With GGA-PBE, we obtain for a freestanding sheet of NbHfSe4 an E_f of -1.1 eV atom⁻¹. With GFN1-xTB (tight binding), we obtain for wurtzite germanium carbide an atomic volume of 12 Å³/atom. Calculations on Zn4HgS3Se2 (space group No. 8) ((0001)-plane biaxial strain: -1%) with PET-MAD-S 1.6 (machine-learned potential) yield an energy difference ΔE with respect to the unstrained lattice of 1.680 meV/atom and an average in-plane stress (tensile positive) of -1.237 GPa. With SevenNet-l3i5 (machine-learned potential), we obtain for ordered InP0.5As0.5 (space group No. 115) an E_f of -0.2 eV atom⁻¹. With vdW-DF-cx, we obtain for ScInO3 (space group No. 156) ((11-20)-plane biaxial strain: -1.2%) an electron effective mass of 0.35 m_e. Calculations on a freestanding sheet of MoHfS4 (under an in-plane biaxial strain of +0.75%) with GGA-PBEsol yield an energy difference ΔE with respect to the unstrained lattice of 1.333 meV/atom and an avg. in-plane σ2D (tension > 0) of 1.011 N/m. Calculations on L12 Pd3Fe (space group No. 221) with LDA yield a net spin moment of 1.1 μ_B/atom. Measurements on it find a saturation moment per atom of 0.975 μB (Cu3Au type (L1_2)). Calculations on GeSi2N4 (space group No. 6) (-3% [100] uniaxial strain) with HSE06@PBE yield a computed minimum direct band gap of 5.371 eV. With GGA-PBE, we obtain for Cs2NiP2 (space group Cmcm) a net spin moment of 0.0 μ_B/atom. Calculations on In2NAs (space group No. 160) ((11-20)-plane biaxial strain: +3%) with GGA-PBE yield a N(E) within ~0.2 eV of EF of 0.214 states/eV per atom, an energy difference ΔE with respect to the unstrained lattice of 13.70 meV/atom and an average in-plane stress (tensile positive) of 3.101 GPa. Calculations on delta-titanium(III) nitride (-3% [001] uniaxial strain) with GFN1-xTB (tight binding) yield an atomic volume of 9 Å³/atom. In the lab, unstrained TiN (Fm-3m) shows a volume of 9.51 Å³/atom (diffraction). With LDA+U, we obtain for SnTi2Pb3O9 (space group No. 6) ((001)-plane biaxial strain: +0.75%) a computed bandgap energy of 2.4 eV. Calculations on ZrS3 (zirconium trisulphide) (space group No. 11) ((001)-plane biaxial strain: -1%) with GFN1-xTB (tight binding) (remark: doubtful: it relaxed to a cell whose proportions differ from the given one's by over 8%; without LO-TO splitting) yield a highest optical phonon frequency at Γ of 468 1/cm. In experiments on unstrained ZrS3 (monoclinic ZrS3 type, P21/m), the highest zone-centre phonon is 527 cm⁻¹ (Raman spectroscopy). With PET-MAD-S 1.6 (machine-learned potential), we obtain for SiC (carborundum) (space group No. 8) an E_f of 0.6 eV atom⁻¹. As measured, SiC (phase not stated) has a formation enthalpy of -65.3 kJ/mol (298 K, marked uncertain). With GGA-PBE, we obtain for W2Ta (space group No. 69) ((001)-plane biaxial strain: +0.75%) an atomic volume of 17 Å³/atom. Calculations on Li2MgZnH6 (space group Fm-3m) with GGA-PBEsol yield a ρ of 1.890 g/cm3, an average distance from each atom to its closest neighbor of 1.938 angstrom, a length of lattice vector a of 7.276 angstrom and an average of the 12 shortest interatomic distances from the Li site of 2.573 angstrom. Calculations on rock-salt magnesium monoxide with GGA-PBE yield an E_f of -2.7 eV atom⁻¹. In experiments on it, the formation enthalpy is -601.6 kJ/mol. With LDA, we obtain for GaAlIn3N2P3 (space group No. 8) (remark: doubtful: it includes the strain energy of another functional's geometry) an E_f of -0.4 eV atom⁻¹. With PBE+U, we obtain for TiFe2CdO6 (space group No. 146) a net spin moment of 0.0 μ_B/atom. With GGA-PBE, we obtain for tetragonal tin(II) oxide (biaxially strained by +3% in the (001) plane, cell otherwise fixed) (remark: doubtful: it includes the strain energy of another functional's geometry) an energy difference ΔE with respect to the unstrained lattice of 2.137 meV/atom. With GGA-PBE, we obtain for AlGaMn2Ge2 (space group No. 99) ((110)-plane biaxial strain: -0.8%) a net spin moment of 0.6 μ_B/atom. With GGA-PBE, we obtain for Ag3YSi2 (space group No. 191) an atomic volume of 19 Å³/atom. With WC, we obtain for cubic antiperovskite Ba3NAs (keeping the Ba3NP lattice) a computed bandgap energy of 0.0 eV. With HSE03, we obtain for tetragonal LaOBiS2 a computed minimum direct band gap of 1.184 eV. In experiments on it, the band gap is 1.1 eV (layered BiS2-type, ceramic, 300 K, ultraviolet photoemission). With GGA-PBEsol, we obtain for AlGa2In3N6 (space group No. 156) (remark: doubtful: the gap is so narrow that the bands may be inverted) an electron effective mass of 0.07 m_e. Calculations on ScV3As5 (space group P-62m) (at 2 GPa) with GGA-PBEsol yield a change in cell volume of -2.742 %. Calculations on FePd (space group No. 166) with EAM (force field) (remark: without LO-TO splitting) yield a highest optical phonon frequency at Γ of 245 1/cm. Calculations on CSi7 (space group No. 38) with r²SCAN yield a N(E) within ~0.2 eV of EF of 0.056 states/eV per atom. With GGA-PBEsol, we obtain for chalcopyrite CuInSe2 (space group I-42d) (+0.5% biaxial strain in the (001) plane) a strain perpendicular to the (001) plane of -0.683 %. Calculations on W8SiCN6 (space group No. 42) (-2% [100] uniaxial strain) with GGA-PBEsol yield a length of lattice vector a of 5.699 angstrom, a unit-cell edge length b of 5.847 angstrom, a cell length c of 20.51 angstrom, a ρ of 15.50 g/cm3, an average distance from each atom to its closest neighbor of 2.188 angstrom and a minimum first-shell coordination distance d_min of C of 2.254 angstrom. With BLYP, we obtain for Ni2Ge (dinickel germanide) (space group No. 194) an atomic volume of 13 Å³/atom. With LDA, we obtain for L12 yttrium trialuminide (space group No. 221) a second-order elastic constant C44 of 69.52 GPa, a ν_VRH of 0.183, a longitudinal wave velocity of the polycrystalline aggregate of 6.759 km s⁻¹, a transverse sound velocity vt of the polycrystalline aggregate of 4.208 km s⁻¹ and a Debye temperature from elastic constants of 523.1 K.